DFT results

Formula & Symmetry & System & experimental value & Method & Remark & Mean atomic volume [Å³ per atom] \\
\hline
Zn₂MoO₇Te & P2₁ & - & volume = 14.14 Å³/atom (293 K, diffraction) & vdW-DF-cx & - & 14.0 \\
orthorhombic dinickel silicide & - & - & volume = 10.92 Å³/atom (diffraction) & r2SCAN-L & - & 10.9 \\
orthorhombic OsB2 & Pmmn & - & volume = 9.18 Å³/atom (diffraction) & r2SCAN0 & - & 9.0 \\
Al2W3O12 & Pbcn & - & - & B3LYP & - & 15.9 \\
Na2ZnGe2S6 & Cc & - & volume = 22.68 Å³/atom (293 K, diffraction) & HSE06 & it relaxed far from the starting structure & 24.1 \\
yttrium hypocarbide electride & R3̄m & - & volume = 22.71 Å³/atom (diffraction) & vdW-DF3-opt2 & - & 22.4 \\
tetragonal Na3SbS4 & P-421c & - & volume = 23.39 Å³/atom (diffraction) & rev-vdW-DF2 & - & 23.0 \\
ZnNa₂Ge₂Se₆ & I4/mcm & - & volume = 25.62 Å³/atom (293 K, diffraction) & LAK & - & 27.6 \\
Cu₃SbSe₄ & I4̄2m & - & volume = 22.59 Å³/atom (diffraction) & r2SCAN+D3 & - & 22.2 \\
orthorhombic palladium disulfide & - & - & volume = 18.99 Å³/atom (diffraction) & r2SCAN+D4 & - & 19.4 \\
zircon-type neodymium orthovanadate & - & - & volume = 14.39 Å³/atom (diffraction) & PBE & - & 14.8 \\
2H-tungsten(IV) selenide & P6₃/mmc & - & volume = 20.15 Å³/atom (diffraction) & BLYP & it relaxed far from the starting structure & 43.2 \\
thallium vanadium sulfide & I4̄3m & - & volume = 26.41 Å³/atom (diffraction) & r2SCAN & - & 27.4 \\
antifluorite diberyllium boride & - & - & volume = 8.49 Å³/atom (diffraction) & PBEsol, at 300 K with vibrations, on the crystal relaxed again in that & - & 8.0 \\
CsScSe₂O₆ & Pnma & - & volume = 17.12 Å³/atom (298 K, diffraction) & r2SCAN+rVV10 & - & 16.7 \\
Ba₆Ge₂₅ clathrate & - & - & - & r2SCAN+rVV10 & - & 24.9 \\
CeN & Fm-3m & - & volume = 15.73 Å³/atom (diffraction) & PBE0 & - & 17.5 \\
2-MnP4 & P-1 & - & volume = 14.61 Å³/atom (diffraction) & r2SCAN & - & 14.5 \\
alpha-silver gallate & R3̄m & - & AgGaO2 (Pna21): volume = 13.59 Å³/atom (293 K, diffraction) & rVV10 & - & 12.7 \\
Ni3P & I-4 & - & volume = 10.98 Å³/atom (diffraction) & PET-OMATPES (a learned potential that was trained on r2SCAN), at its own relaxed structure and not DFT's & - & 10.6 \\
CsCl-type RuZr & - & - & volume = 17.21 Å³/atom (diffraction) & LDA & - & 16.5 \\
Sc2Co & I4/mcm & - & volume = 19.04 Å³/atom (diffraction) & LAK & - & 20.1 \\
α-aluminum trihydride & - & - & AlH3 (Pnnm): volume = 9.52 Å³/atom (293 K, diffraction) & B3LYP & - & 9.1 \\
beta-germanium(II) telluride & - & - & volume = 27.27 Å³/atom (diffraction) & r2SCAN & - & 26.7 \\
zinc-blende InAs & F-43m & on the r2SCAN+rVV10 structure & volume = 27.79 Å³/atom (diffraction) & AFQMC & in a supercell of 8 atoms, carried to the infinite crystal by the RPA & 27.9 \\
yttrium tetraboride & P4/mbm & - & volume = 10.16 Å³/atom (diffraction) & vdW-DF3-opt2 & - & 10.0 \\
columbite-type magnesium metaniobate & - & - & volume = 11.31 Å³/atom (diffraction) & PBE0 & - & 11.3 \\
fluorite-type strontium dichloride & Fm3̄m & - & volume = 28.23 Å³/atom (diffraction) & vdW-DF2 & - & 30.0 \\
alpha-dysprosium sesquisulfide & - & - & volume = 21.38 Å³/atom (diffraction) & HSE06+D3 & - & 20.4 \\
CdCu₂SiS₄ & Pmn2₁ & - & volume = 19.24 Å³/atom (diffraction) & LDA & - & 18.1 \\
hexagonal lanthanum tribromide & P6₃/m & - & volume = 30.98 Å³/atom (diffraction) & RPBE & it relaxed far from the starting structure & 63.5 \\
monoclinic double perovskite NbYbSr₂O₆ & - & - & volume = 13.83 Å³/atom (295 K, diffraction) & r2SCAN+D4 & - & 13.7 \\